{"compound": "AlGeTe3", "space_group": "P-3m1", "method": "r2SCAN+D4", "energy of formation [eV per atom]": -0.18}
{"compound": "NbRh₂B₂", "space_group": "#44", "method": "r2SCAN", "energy of formation [eV per atom]": -0.59}
{"compound": "PbGeO3", "space_group": "R-3", "method": "HSE06", "calculated band gap [eV]": 3.86, "measured": "PbGeO3 (phase not stated): optical gap = 3.94 eV (powder, nanostructure, flower-like microstructures of nanorods 100-300 nm wide, optical absorption edge)"}
{"compound": "GaS", "space_group": "#12", "method": "HSE06", "calculated least direct gap [eV]": 3.09, "measured": "GaS (P63/mmc): smallest direct gap = 2.92 eV (modulated reflectance at room temperature)"}
{"compound": "hexagonal Laves phase ScRu₂", "method": "anisotropic Eliashberg theory in PBEsol", "superconducting temperature by anisotropic Eliashberg theory [K]": 7.6, "measured": "superconducting temperature = 1.67 K (C14)"}
{"compound": "BaGeP₂Se₆", "space_group": "#4", "method": "r2SCAN, of the electrons alone, at long wavelengths", "birefringence": 0.154, "refractive index": 2.590}
{"compound": "cubic BaSnO3", "space_group": "Pm-3m", "method": "r2SCAN", "calculated least direct gap [eV]": 2.04, "measured": "smallest direct gap = 3.5 eV (single crystal, onset of direct absorption, approximate, ellipsometry)"}
{"compound": "LaTc₂Ga₂B", "space_group": "#123", "method": "PBEsol", "energy of formation [eV per atom]": -0.48}
{"compound": "Bi₂Sb₂Si₂Se₃", "space_group": "#164", "method": "r2SCAN+D4", "calculated band gap [eV]": 0.10}
{"compound": "Nb₂CCl₂ MXene", "space_group": "#164", "method": "r2SCAN+rVV10", "volume [Å³ per atom]": 16.6}
{"compound": "HfTi₂O₃N₂", "space_group": "#63", "method": "r2SCAN with independent particles and HSE06's gap, where absorption reaches 1 per μm", "remark": "by direct transitions alone, 0.43 eV above the indirect gap", "photon energy at which absorption reaches 1 per μm [eV]": 3.27}
{"compound": "SrSb₂", "space_group": "#11", "method": "r2SCAN+rVV10", "energy of formation [eV per atom]": -0.81}
{"compound": "Os₂Be", "space_group": "#139", "method": "PBEsol", "volume [Å³ per atom]": 11.8}
{"compound": "Sm3CuSnS7", "space_group": "P63", "method": "HSE06", "remark": "4f levels left out", "calculated band gap [eV]": 2.65}
{"compound": "Cd₂P₂Se₆", "space_group": "#162", "method": "r2SCAN, averaged at 300 K", "mean hole mass [mₑ]": 0.66}
{"compound": "Rb₂KMoO₃F₃", "space_group": "#146", "method": "HSE06", "calculated band gap [eV]": 5.52}